Simulation summary

| Formula | Space group | Theory | Result | lab value |
|---|---|---|---|---|
| MgTlSb | P4/nmm | derived from perturbation theory for the dielectric response (r²SCAN) | largest principal refractive index 4.65; mean Born charge of Tl 1.95 e | - |
| TlPbTe2F2 | P4mm | a learned potential, on a structure that the potential relaxed and DFT didn't | volume by a learned potential, on a structure that it relaxed and DFT didn't 26.55 Å³ per atom; formation energy by a learned potential, on a structure that it relaxed and DFT didn't -1.153 eV per atom; energy above rivals by a learned potential, on a structure that it relaxed and DFT didn't 89 meV per atom | - |
| HgMnBr4 | R-3m | r²SCAN+U+rVV10 | density-of-states mass of the electrons 0.32 mₑ; electrons' least distance to the next band, among the states near their edge 1.51 eV; electron mass in the lightest direction 0.44 mₑ; electron mass in the heaviest direction 0.67 mₑ; electrons' distance to the next band at their edge 2.18 eV; density-of-states mass of the holes 3.11 mₑ | - |
| BaTaOsP$_{2}$ | I-4m2 | DFT (r2SCAN) | net moment 0.0 μB/atom | - |
| SnP3 | R-3m | DFT (r2SCAN) | volume 21 Å³/atom | volume 20.65 Å³/atom (diffraction) |
| TcIrAl$_{2}$ | Fm-3m | DFT (r2SCAN) | volume 14 Å³/atom | - |
| InAlSe$_{3}$ | R3m | DFT (r2SCAN) | density 4.80 g/cm³; energy above competing phases 38 meV/atom; cohesive energy 3.54 eV/atom | - |
| LuCuS$_{2}$ | R3m | DFT (r2SCAN) | net moment 0.0 μB/atom | - |
| ThNiSi | P6$_{3}$/mmc | DFT (r2SCAN) | density 9.07 g/cm³; energy above competing phases 12 meV/atom; cohesive energy 5.91 eV/atom; states at Fermi level 0.71 per eV per atom | - |
| Cs$_{3}$Bi$_{2}$Cl$_{9}$ | P-3m1 | an optimally tuned hybrid (PBE-based, with a spin-orbit correction) | theoretical excess of the least direct gap over the band gap, by the optimally tuned hybrid 0.16 eV | - |
| omega-phase Zr | - | DFT (r2SCAN) | net moment 0.0 μB/atom | - |
| LuSeBr | Pmmn | a calculation of effective masses (r²SCAN on HSE06+D3's structure, without spin-orbit coupling) | hole mass in the lightest direction 0.34 mₑ; holes' distance to the next band at their edge 0.17 eV; electrons' least distance to the next band, among the states near their edge 0.00 eV; holes' least distance to the next band, among the states near their edge 0.11 eV | - |
| Rb$_{2}$Tl$_{3}$InCr$_{6}$O$_{24}$ | C2/m | DFT (r2SCAN) | electronic permittivity by r2SCAN 3.68 | - |
| Rb$_{2}$ZnO$_{2}$ | I4/mmm | hybrid DFT (HSE06) | theoretical least direct gap 3.45 eV | - |
| TlS | I4/mcm | PBE, averaged at 300 K | mean hole mass 0.69 mₑ | hole mass 0.11 m_e (tetragonal, density-of-states) |
| Lu$_{3}$Y$_{7}$In$_{6}$ | P-62m | r²SCAN, from the Fermi surface | mean plasma frequency 1.54 eV | - |